First-principles data

1. Fe6Co, (11-20)-cut slab, about 10 Å thick ({321} on the underlying cubic axes), with Mn for the outermost Fe: r²SCAN DOS near EF (about ±0.2 eV) 0.557 states/eV per atom, spin polarization near the Fermi level -50.38 %, maximum local spin moment 3.822 Bohr magnetons
2. rhombohedral HgBiAs (11-20) surface (R3m), 4.0 Å film: SG4 (remark: doubtful) DOS near EF (about ±0.2 eV) 0.519 states/eV per atom
3. cubic AuBiAs (001) surface (P213), 13.1 Å film: r²SCAN DOS near EF (about ±0.2 eV) 0.361 states/eV per atom
4. orthorhombic MnVSb2O8 (010) surface (Cmmm), 9.8 Å film: r2SCAN+rVV10 DOS near EF (about ±0.2 eV) 0.184 states/eV per atom, spin polarization near the Fermi level 99.83 %, maximum local spin moment 3.692 Bohr magnetons
5. MgLa3Al2 (P-3m1), (11-20) surface, 8.0 Å film: GGA-PBEsol DOS near EF (about ±0.2 eV) 1.086 states/eV per atom
6. hexagonal W2Fe3P (10-10) surface (P63/mmc), 12.3 Å film: GGA-PBEsol DOS near EF (about ±0.2 eV) 1.195 states/eV per atom, spin polarization near the Fermi level -15.29 %, maximum local spin moment 2.140 Bohr magnetons
7. tetragonal Ni2CuAl (100) surface (I4/mmm), 7.4 Å film: DFT-LDA DOS near EF (about ±0.2 eV) 0.545 states/eV per atom
8. tetragonal RhPt4Al5 (110) surface (P4/m), 14.3 Å film: r²SCAN DOS near EF (about ±0.2 eV) 0.393 states/eV per atom
9. rhombohedral V2O3 (11-20) surface, 4.8 Å film: r²SCAN DOS near EF (about ±0.2 eV) 0.256 states/eV per atom, spin polarization near the Fermi level 100 %, maximum local spin moment 1.910 Bohr magnetons
10. trigonal Nb10Ge7 (10-11) surface (P-31m), 8.4 Å film: r2SCAN+rVV10 DOS near EF (about ±0.2 eV) 0.503 states/eV per atom
11. orthorhombic Pd3Au3Cu2 (100) surface (Immm), 3.9 Å film: rev-vdW-DF2 DOS near EF (about ±0.2 eV) 0.635 states/eV per atom
12. orthorhombic TaWO4 (100) surface (Pmn21), 8.3 Å film: HSE DOS near EF (about ±0.2 eV) 0.168 states/eV per atom
13. orthorhombic ScTiIr (010) surface (Pnma), 8.6 Å film: HSE DOS near EF (about ±0.2 eV) 0.699 states/eV per atom
14. CoAuCu4Sn6 (P-3m1), (10-10) surface, 3.5 Å film: HISS DOS near EF (about ±0.2 eV) 0.315 states/eV per atom, spin polarization near the Fermi level 14.63 %
15. Fe2Pd6Cu (Fmmm), (001) surface, 11.6 Å film: r²SCAN DOS near EF (about ±0.2 eV) 0.544 states/eV per atom, spin polarization near the Fermi level -54.87 %, maximum local spin moment 3.634 Bohr magnetons
16. rhombohedral NiSnBi (11-20) surface (R-3m), 8.5 Å film: GGA-PBEsol (remark: doubtful) DOS near EF (about ±0.2 eV) 0.463 states/eV per atom
17. tetragonal PrCu2Ge2 (100) surface (I4/mmm), 4.1 Å film: PBEsol+SOC DOS near EF (about ±0.2 eV) 1.741 states/eV per atom, maximum local spin moment 2.048 Bohr magnetons, maximum absolute site-resolved orbital moment m_orb 1.621 Bohr magnetons
18. PdBiTe (P213), (001) surface, 13.3 Å film: r²SCAN DOS near EF (about ±0.2 eV) 0.460 states/eV per atom
19. monoclinic Cr3Pd7 (C2/m): vdW-DF2 (remark: not the ground state) DOS near EF (about ±0.2 eV) 1.165 states/eV per atom, spin polarization near the Fermi level 61.91 %, maximum local spin moment 3.020 Bohr magnetons
20. PtCu5Zn6 (Immm), (001) surface, 17.2 Å film: SG4 DOS near EF (about ±0.2 eV) 0.337 states/eV per atom
21. trigonal IrRhPd (P-3m1): HSE03 DOS near EF (about ±0.2 eV) 1.032 states/eV per atom
22. orthorhombic ErGa (Cmcm): HSE DOS near EF (about ±0.2 eV) 0.451 states/eV per atom, spin polarization near the Fermi level 36.75 %, maximum local spin moment 3.109 Bohr magnetons; vs experimental value: ordered moment 8.7 μB (for Er, 3 K, high-resolution neutron powder diffraction)
23. Ba2Au2Sn (Immm), (100) surface, 7.1 Å film: r2SCAN+D3(BJ) (remark: doubtful) DOS near EF (about ±0.2 eV) 0.466 states/eV per atom
24. tetragonal Zr4FeGa (110) surface (P4/mcc), 4.6 Å film: r2SCAN+rVV10 DOS near EF (about ±0.2 eV) 1.159 states/eV per atom